Computed values

* rhombohedral CdNaF3 in R-3: r2SCAN meta-GGA theoretical least direct gap 4.12 eV
* monoclinic Ge5Te4I2 in Cm: vdW-DF-cx theoretical least direct gap 0.75 eV
* tetragonal Zr2SrRaO6 in P4/mmm: r²SCAN+rVV10 theoretical least direct gap 4.05 eV
* tetragonal ZnYAsO in P4/nmm: HSE06 hybrid DFT theoretical least direct gap 1.81 eV, density 5.88 g/cm³, energy above competing phases -15 meV/atom; vs measured: band gap = 1.9 eV (optical)
* Tl2PtSiSe4 in I4/mcm: HSE06 hybrid DFT theoretical least direct gap 1.33 eV
* trigonal Al3AsO6 in P-3: HSE06 hybrid DFT theoretical least direct gap 6.03 eV
* LuSbO3 in R3m: HSE06 hybrid DFT theoretical least direct gap 4.82 eV
* hexagonal LiCl in P6_3/mmc: r2SCAN meta-GGA theoretical least direct gap 7.24 eV; vs measured: LiCl (Fm-3m): band gap = 9.4 eV